Simulation summary

| Formula | Space group | System | Method | Remark | Result | experiment |
|---|---|---|---|---|---|---|
| α-V2O5 | Pmmn | - | r2SCAN meta-GGA | without LO-TO splitting | highest zone-center phonon frequency 1054 cm⁻¹ | highest zone-centre phonon = 992 cm⁻¹ (Raman spectroscopy) |
| KNb2O5 | I41/amd | - | r2SCAN, for the best-conducting or the mean polarisation | - | energy of the lowest plasmon for the best-conducting or the mean polarisation 1.55 eV | - |
| Mn$_2$BiLaO$_6$ | R3 | - | HSE06 hybrid DFT | - | calculated band gap 0.26 eV | - |
| PbTlNa$_2$ | Fm$\bar{3}$m | - | r2SCAN meta-GGA | - | density 6.99 g/cm³; energy above competing phases 48 meV/atom; cohesive energy 1.93 eV/atom; states at Fermi level 0.58 per eV per atom | - |
| Lu$_2$SiCl$_2$ | R$\bar{3}$m | - | r2SCAN+D4 | - | density 6.00 g/cm³; energy above competing phases 26 meV/atom | - |
| AlThLa$_2$ | Cmcm | - | r2SCAN meta-GGA | - | volume 30.1 Å³ per atom | - |
| Ge$_2$TeSe | R3m | temperature: 600, bands: hse06, carriers: holes, doping: 19 | strained cells' stresses (r2SCAN+rVV10) | - | longitudinal modulus, as AMSET was given it 74 GPa | - |
| KTaP$_4$O$_{13}$ | P2$_1$2$_1$2$_1$ | - | r2SCAN, of the electrons alone, at long wavelengths | - | refractive index 1.654; birefringence 0.030 | - |
| MgPH | Ama2 | - | r2SCAN meta-GGA | - | density-of-states mass of the electrons 0.58 mₑ; electron mass in the lightest direction 0.36 mₑ; electron mass in the heaviest direction 0.77 mₑ; electrons' distance to the next band at their edge 0.07 eV; density-of-states mass of the holes 0.78 mₑ; hole mass in the lightest direction 0.26 mₑ | - |
| BiCl$_3$ | P6$_3$/m | - | r2SCAN meta-GGA | - | density 4.90 g/cm³; energy above competing phases 27 meV/atom; cohesive energy 2.67 eV/atom | BiCl3 (Pna21): cohesive energy = 951.2 kJ/mol (298 K, standard enthalpy of atomisation); BiCl3 (phase not stated): density = 4.75 g/cm³ (298 K) |
| Cs4PtAu3 | P2/m | - | r2SCAN+rVV10 | - | width of the hyperbolic range of photon energy 1.36 eV; chroma C* 5; lightness L* 59; redness a* 4; yellowness b* 2; least plasma energy over polarisations 1.03 eV | - |
| CoScC$_2$ | Amm2 | - | r2SCAN, quasi-harmonic to first order | - | mean linear thermal expansion at 300 K by r2SCAN 7.8 10⁻⁶/K; mean linear thermal expansion from 300 to 1000 K by r2SCAN 9.3 10⁻⁶/K; mean Grüneisen parameter at 300 K by r2SCAN 1.38; thermal pressure coefficient at 300 K by r2SCAN 3.97 MPa/K | - |
| IrSbP | P2$_1$/c | element: Sb | r2SCAN, harmonic | - | lowest optical phonon at Γ (negative if imaginary) by r2SCAN 101 cm⁻¹; highest phonon at Γ without the LO shift by r2SCAN 460 cm⁻¹; lowest phonon among the waves that double the cell (negative if imaginary) by r2SCAN 63 cm⁻¹; most imaginary phonon (negative, or 0 if there is none) by r2SCAN 0 cm⁻¹; top of the phonon spectrum by r2SCAN 460 cm⁻¹; mean phonon frequency by r2SCAN 226 cm⁻¹ | - |
| BaPd2Bi2 | P21/m | - | r2SCAN+rVV10 | - | formation energy -0.71 eV per atom | - |
| Zn$_4$LiN$_3$ | P3m1 | pair: Li Zn | a learned potential | - | cost of the cheapest exchange of two atoms by a learned potential 0.08 eV; height of the lowest other order in a small cell by a learned potential -26 meV per atom | - |
| B1 Ba1 Hg1 O3 | C2/m, No. 12 | - | HSE06+D3 | - | volume 17.4 Å³ per atom | - |
| Sr4SiAs4 | I-42m | - | r2SCAN+rVV10 with independent particles and r2SCAN+rVV10's gap | - | electronic permittivity by independent particles 9.09; spread of the onset of absorption between polarisations 0.36 eV | - |
| NiTa$_5$H$_4$ | P$\bar{4}$m2 | - | r2SCAN meta-GGA | the magnetic order is undecided | largest atomic moment 0.29 μB; magnetisation 0.07 T; size of the spin polarisation at Fermi level 37 %; lead of parallel spins over the best other order 2 meV per magnetic atom | - |
| Cd$_3$Li$_2$H | P$\bar{3}$m1 | - | r2SCAN meta-GGA | - | formation energy -0.17 eV per atom | - |
| ZnMgSrP$_2$ | P3m1 | - | r2SCAN, static, by perturbation theory | - | powder-averaged static d 26.20 pm/V; largest static d for like polarisations 39.48 pm/V | - |
| Ta$_2$NaRbO$_6$ | Amm2 | - | DD-r2SCANH with spin-orbit coupling | - | calculated band gap 4.40 eV | - |
| ZrURb$_2$O$_6$ | Fm$\bar{3}$m | - | DFT-LDA | - | density 6.82 g/cm³ | - |
| BiRh$_3$H | Pm$\bar{3}$m | - | r2SCAN meta-GGA | - | net magnetic moment 0.00 μB per atom | - |
| NaSbS$_2$ | R$\bar{3}$m | - | optB86b-vdW | - | formation energy -0.72 eV per atom | - |
| Li$_3$PO$_2$S$_2$ | P2$_1$/c | - | r2SCAN+rVV10 | - | density 2.25 g/cm³; cohesive energy 4.37 eV/atom | - |
| CuBTe$_2$ | I$\bar{4}$2d | - | r2SCAN+rVV10 | - | volume 21.4 Å³ per atom | - |
| BiPd$_2$Sb | P$\bar{6}$m2 | species: O2 | r2SCAN meta-GGA | - | energy given off on taking up O2 4.28 eV per molecule; mass that the first step takes up as O2 3.5 % | - |
| Bi$_2$SbSe$_3$ | P$\bar{3}$m1 | - | r2SCAN+rVV10 | - | net magnetic moment 0.00 μB per atom | - |
| ThRb$_2$Te$_3$ | Cmc2$_1$ | - | the learned potential PET-MAD, at its own relaxed structure and not DFT's | - | volume in a learned potential, at its own relaxed structure 48.25 Å³ per atom; formation energy in a learned potential, at its own relaxed structures -1.359 eV per atom; energy above rivals in a learned potential, at its own relaxed structures 151 meV per atom | - |
| RhBiO$_3$ | Cmcm | temperature: 300 | Boltzmann equation in PET-MAD, on a structure that the potential relaxed and DFT didn't | - | mean lattice thermal conductivity at 300 K by the Boltzmann equation in a learned potential 15.09 W/(m K); lattice thermal conductivity in its best direction at 300 K by the Boltzmann equation in a learned potential 26.48 W/(m K); lattice thermal conductivity in its worst direction at 300 K by the Boltzmann equation in a learned potential 5.98 W/(m K); ratio of the best direction's lattice thermal conductivity to the worst's at 300 K by the Boltzmann equation in a learned potential 4.43; mean lattice thermal conductivity with one isotope of each element at 300 K by the Boltzmann equation in a learned potential 15.11 W/(m K); mean width of the phonons, as a share of their frequency, at 300 K by the Boltzmann equation in a learned potential 1.2 % | - |
| HfZnF$_6$ | P312 | - | r2SCAN meta-GGA | - | density 5.58 g/cm³; energy above competing phases 21 meV/atom; cohesive energy 5.14 eV/atom | - |
| InCd$_2$Li$_3$S$_4$ | P$\bar{3}$m1 | - | a calculation of effective masses (r2SCAN on HSE06's structure, without spin-orbit coupling) | - | mean hole mass in r2SCAN 0.71 mₑ; density-of-states mass of the electrons 1.58 mₑ; electron mass in the lightest direction 0.61 mₑ; electron mass in the heaviest direction 1.21 mₑ; electrons' distance to the next band at their edge 1.62 eV; density-of-states mass of the holes 1.84 mₑ | - |